* tetragonal Fe4Co5 (I4/mmm): r2SCAN+rVV10 volume 11.2 Å³ per atom
* Na2SiOS2 (Cmc21): r²SCAN volume 20.2 Å³ per atom
* tetragonal MnPt7Ge2 (I4/mmm): r²SCAN volume 16.0 Å³ per atom
* trigonal Sr2Bi2Te5 (P-3m1): r2SCAN+rVV10 volume 36.1 Å³ per atom
* monoclinic Th4OsSe3 (P2/c): r2SCAN+rVV10 volume 26.9 Å³ per atom
* Ca2Pd3Au4 (Fmmm): r²SCAN volume 18.9 Å³ per atom
* tetragonal ordered HgSe0.75S0.25 (P-4m2): r2SCAN+rVV10 volume 28.1 Å³ per atom
* monoclinic TbAlSi2O7 (P21/c): r2SCAN+rVV10 volume 10.7 Å³ per atom
* weberite Na2NiCrF7: HSE06 volume 12.5 Å³ per atom [expt.: volume 12.37 Å³/atom (diffraction)]
* TlLa5Se8 (I-4): r2SCAN+rVV10 volume 27.2 Å³ per atom
* Li3As (P63/mmc): PBEsol volume 15.7 Å³ per atom [expt.: volume 16.27 Å³/atom (diffraction)]
* Rb2AgAu3I8 (C2/c): r2SCAN+rVV10 volume 36.2 Å³ per atom [expt.: volume 36.73 Å³/atom (diffraction)]